{"compound": "WMo2S6", "system": "freestanding sheet, +4.5% biaxial strain in its plane", "method": "HISS", "ionization potential [eV]": 6.34}
{"compound": "NbPt2Al", "space_group": "Fm-3m", "method": "HSE06 hybrid DFT", "remark": "doubtful: it includes the strain energy of another functional's geometry", "formation energy [eV per atom]": -0.77}
{"compound": "Au4In", "space_group": "Imma", "method": "HSE03", "density of states within about 0.2 eV of the Fermi level [states/eV per atom]": 0.267}
{"compound": "orthorhombic aluminum arsenate", "space_group": "#20", "method": "HSEsol", "calculated band gap [eV]": 6.13}
{"compound": "rhombohedral Li4RhAg3", "space_group": "#166", "method": "LAK", "remark": "doubtful: it includes the strain energy of another functional's geometry", "formation energy [eV per atom]": -0.07}
{"compound": "triclinic Cd3Hg5O8", "space_group": "#1", "system": "at 6 GPa", "method": "r2SCAN+D3(BJ)", "remark": "doubtful", "hole mass (harmonic mean over directions) [m_e]": 1.204}
{"compound": "orthorhombic BaAg2Pd", "space_group": "#63", "method": "PET-OMat-S (machine-learned potential)", "shear modulus (Hill average) [GPa]": 14.93, "Young's modulus (Hill average) [GPa]": 38.87, "Poisson's ratio (Hill average)": 0.302, "longitudinal speed of sound in a polycrystal [km/s]": 2.663, "transverse speed of sound in a polycrystal [km/s]": 1.419, "elastic Debye temperature [K]": 159.9}
{"compound": "orthorhombic oxygen", "space_group": "#63", "system": "started as Cmcm", "method": "DD-PBE0", "calculated band gap [eV]": 1.90}
{"compound": "hexagonal vanadium ditelluride", "space_group": "#186", "system": "+1.5% biaxial strain in the (0001) plane", "method": "rev-vdW-DF2", "volume [Å³ per atom]": 25.4, "measured": "unstrained VTe2 (C2/m): volume = 24.47 Å³/atom (diffraction)"}
{"compound": "ilmenite-type zinc metatitanate", "space_group": "#148", "method": "HSE06 hybrid DFT", "calculated band gap [eV]": 4.83, "measured": "band gap = 3.06 eV"}
{"compound": "orthorhombic CdHgZn3Se5", "space_group": "#44", "method": "DFT (PBEsol)", "volume [Å³ per atom]": 24.7}
{"compound": "CaB2S4", "space_group": "I4/m", "method": "HSE06 hybrid DFT", "calculated smallest direct gap [eV]": 3.809}
{"compound": "monoclinic Cr3Hf2Ta3C8", "space_group": "#10", "method": "r2SCAN meta-GGA", "remark": "doubtful", "volume [Å³ per atom]": 10.7}
{"compound": "tetragonal SrPt2PbGe", "space_group": "#129", "method": "r2SCAN+SOC", "volume [Å³ per atom]": 22.1}
{"compound": "monoclinic TiRh2Al5", "space_group": "#10", "method": "HSE12s", "calculated band gap [eV]": 0.00}
{"compound": "trigonal PoBiBr", "space_group": "#156", "system": "+3% uniaxial strain along [11-20], other dimensions held", "method": "r2SCAN+rVV10", "mean electron effective mass [electron masses]": 0.14}
{"compound": "tetragonal ScTa2Ga4", "space_group": "#139", "method": "r2SCAN+SOC", "density of states within about 0.2 eV of the Fermi level [states/eV per atom]": 0.349}
{"compound": "BaKBiTe3", "space_group": "P21/m", "method": "ωB97X", "calculated band gap [eV]": 6.22}
{"compound": "orthorhombic Ag9Zn", "space_group": "#47", "method": "r2SCAN+SOC", "remark": "doubtful: the k-mesh, or the interpolation on it, may be too coarse", "density of states within about 0.2 eV of the Fermi level [states/eV per atom]": 0.269}
{"compound": "tetragonal Cr3Mn4", "space_group": "#139", "method": "PET-OMat-S (machine-learned potential)", "lowest optical phonon at the zone centre (negative if imaginary) [cm⁻¹]": 81.72}
{"compound": "orthorhombic VNi5", "space_group": "#65", "system": "+3% uniaxial strain along [001]", "method": "r2SCAN meta-GGA", "density of states within about 0.2 eV of the Fermi level [states/eV per atom]": 1.023, "energy relative to the unstrained cell [meV/atom]": 5.208, "uniaxial stress, positive in tension [GPa]": 5.369}
{"compound": "Sr2FeMoSe6", "space_group": "Fm-3m", "method": "AM05", "volume [Å³ per atom]": 24.0}
{"compound": "monoclinic Y2ZnMnO6", "space_group": "#12", "system": "spins ferromagnetic", "method": "r2SCAN meta-GGA", "largest spin moment on one atom [μB]": 2.823}
{"compound": "Ag4HF3", "space_group": "Pm-3m", "method": "HSE06 hybrid DFT", "calculated band gap [eV]": 2.01}
{"compound": "cubic Sc4TiTe3", "space_group": "#221", "method": "DFT (PBEsol)", "volume [Å³ per atom]": 24.2}
{"compound": "Li3In2", "space_group": "R-3m", "method": "LAK", "density of states within about 0.2 eV of the Fermi level [states/eV per atom]": 0.191}
{"compound": "orthorhombic Ti3In5", "space_group": "#65", "method": "MACE-MPA-0 (machine-learned potential)", "lowest optical phonon at the zone centre (negative if imaginary) [cm⁻¹]": 68.29}
{"compound": "monoclinic silicon disulfide", "space_group": "#14", "method": "HSE06 hybrid DFT", "calculated band gap [eV]": 4.17}
{"compound": "beta-krypton difluoride", "system": "at 2 GPa", "method": "rev-vdW-DF2", "volume [Å³ per atom]": 18.2}
{"compound": "hexagonal Mg3Y3RhAgZn", "space_group": "#174", "method": "LAK", "remark": "doubtful: it includes the strain energy of another functional's geometry", "formation energy [eV per atom]": -0.39}
{"compound": "triclinic C5H5NTe3", "space_group": "#2", "system": "+2.4% biaxial strain in the (001) plane", "method": "HISS", "calculated smallest direct gap [eV]": 1.141}
{"compound": "TiNiAgAl", "space_group": "F-43m", "method": "HSE12s", "bulk modulus [GPa]": 134}